Calculated properties

Calculations on CaFeCO2 in P4/mmm, No. 123 with LAK yield a net spin moment of 0.4 μ_B/atom.

With SevenNet-l3i5 (machine-learned potential), we obtain for Au10CdSn in C2 a Voigt–Reuss–Hill shear modulus of 9.82 GPa and a VRH Young's modulus of 28.61 GPa.

With PBE+D3(BJ), we obtain for WMo3S4Se4 in P3m1, No. 156 (+3.6% shear, axes [11-20] and [1-100]) a mean nearest-neighbour distance of 2.443 Å, a shortest center-to-vertex distance in the S coordination polyhedron of 2.391 Å and a largest S–ligand distance in the first coordination shell of 2.430 Å.

With PBE, we obtain for a sheet of BaPbSn2F8 (+1.5% in-plane biaxial strain) a mean nearest-neighbour distance of 2.252 Å, a vertical distance between the top and bottom atoms of 6.491 Å, a shortest center-to-vertex distance in the Sn coordination polyhedron of 2.048 Å and a largest Sn–ligand distance in the first coordination shell of 2.305 Å.

Calculations on Ca2SnGeF8 in P4mm, No. 99 (under 4 GPa pressure) with r2SCAN+rVV10 yield a cell volume per atom of 13 Å3/atom.

Calculations on TaNbAs2 in Imm2, No. 44 (+2.4% (100) biaxial strain) with r2SCAN yield a largest As–ligand distance in the first coordination shell of 2.654 Å and a strain perpendicular to the (100) plane of -2.013 %.

Calculations on Ta2NbMoC4 in Cm, No. 8 (+0.8% (001) biaxial strain) with PET-OMAD-S (machine-learned potential) yield an E_strained − E_unstrained of 2.392 meV per atom and a half-trace of the in-plane stress tensor (compression negative) of 4.348 GPa.

Calculations on WS2 in P63/mmc (-0.75% uniaxial strain along [1-100]) with PBE (remark: doubtful) yield a CBM effective mass of 0.50 m₀.

Calculations on MgGeN2 in R-3m, No. 166 with vdW-DF-C09 yield a Debye temperature ΘD from the average sound velocity of 829.7 K.

Calculations on a sheet of YVS6 (+4.8% in-plane biaxial strain) with PBEsol yield a DOS near EF (about ±0.2 eV) of 0.391 states/eV per atom, a spin polarization near the Fermi level of 65.97 % and a maximum site-projected spin moment of 0.729 μB.

With LDA, we obtain for RbW2O6 in Fd-3m, No. 227 a lattice parameter a of 10.24 Å, a density ρ of 6.797 g/cm3, a mean nearest-neighbour distance of 2.060 Å, a shortest center-to-vertex distance in the O coordination polyhedron of 1.916 Å and a largest O–ligand distance in the first coordination shell of 1.916 Å.

With HSE06, we obtain for Ca2VN3 in C2/c, No. 15 a theoretical energy gap of 2.7 eV.

When CoFe (Pm-3m) is measured, the ordered moment is 3 μB (CuZn type, for Fe, ordered state). Calculations on B2 CoFe with LDA yield a DOS near EF (about ±0.2 eV) of 0.933 states/eV per atom, an average band velocity magnitude at EF of 3.114 10⁵ m/s, a spin polarization near the Fermi level of -65.95 %, a maximum site-projected spin moment of 2.530 μB and an E − E(P2/c) of -31.79 meV per atom.

Calculations on Cs2HF in R-3m, No. 166 (uniaxial strain ∥ [0001]: +2.4%, transverse dimensions constant) with PBE yield a theoretical energy gap of 3.1 eV.

Calculations on Li6HgO4 in P42/nmc with MACE-MPA-0 (machine-learned potential) (remark: doubtful: the cell is unstable against strain in DFT) yield a compression modulus of 75 GPa.

With PBEsol, we obtain for KCu4As2 in R-3m, No. 166 (+3% (0001) biaxial strain) a DOS near EF (about ±0.2 eV) of 0.331 states/eV per atom.

With MACE-MPA-0 (machine-learned potential), we obtain for Ni6CdAlC2 in P4/mmm, No. 123 (remark: without LO-TO splitting) a highest-frequency Γ mode without LO–TO splitting of 563 cm^-1.

Calculations on a sheet of Bi3SbTe6 (uniaxial strain of +1% parallel to the shortest primitive vector) with r2SCAN yield an in-plane lateral strain of -0.215 %.

With CHGNet 0.3.0 (machine-learned potential), we obtain for TiGe in F-43m, No. 216 (remark: without LO-TO splitting) a highest-frequency Γ mode without LO–TO splitting of 259 cm^-1.

With r2SCAN, we obtain for a sheet of GeSnS4 an ionization energy of 6.8 eV.

Calculations on Zn2SSe in P3m1, No. 156 (+3% (0001) biaxial strain) with revPBE+D3 yield an E_strained − E_unstrained of 14.99 meV per atom and a half-trace of the in-plane stress tensor (compression negative) of 3.928 GPa.

Experimentally, unstrained CuP2BiSe6 (P-31c) has a band gap of 1.2 eV (powder, 295 K, diffuse reflectance). With GLLB-SC, we obtain for CuP2BiSe6 in P-31c, No. 163 (uniaxial strain ε = +0.75% along [11-20]) a theoretical lowest direct band-gap energy E_dir of 1.751 eV.

Measurements on unstrained BeSe (F-43m) find an electronic permittivity of 6.1. With PBEsol, we obtain for wurtzite BeSe in P6_3mc, No. 186 (-3% (0001) biaxial strain) a minimum optical phonon frequency ω_min at the Γ point (imaginary modes negative) of 94.44 cm^-1 and an average electronic part of the relative permittivity of 6.229.

With PBE, we obtain for a sheet of Ge2PBr an ionization energy of 5.5 eV.